Simulation summary

| crystal | space group | case | measured | theory | result |
|---|---|---|---|---|---|
| monoclinic Cu2S3Si | Cm, monoclinic | Cl replacing S (next to 3 Cu and 1 Si), 1 out of 18 | undoped Cu2S3Si (Cc): band gap = 2.56 eV (powder) | GW (G0W0@r2SCAN) | computed widest DOS gap near the Fermi level E_F 0.826 eV; computed electronic gap between occupied and empty levels 0.826 eV |
| tetragonal ordered Rb0.5Na0.5MgBi | P4mm, tetragonal | - | - | DFT (r2SCAN) | G_VRH 10.38 GPa; Hill Young's modulus E_H 25.90 GPa; single-crystal elastic constant C11 53.09 GPa; single-crystal elastic constant C12 4.66 GPa; single-crystal elastic constant C13 9.90 GPa; single-crystal elastic constant C33 17.13 GPa |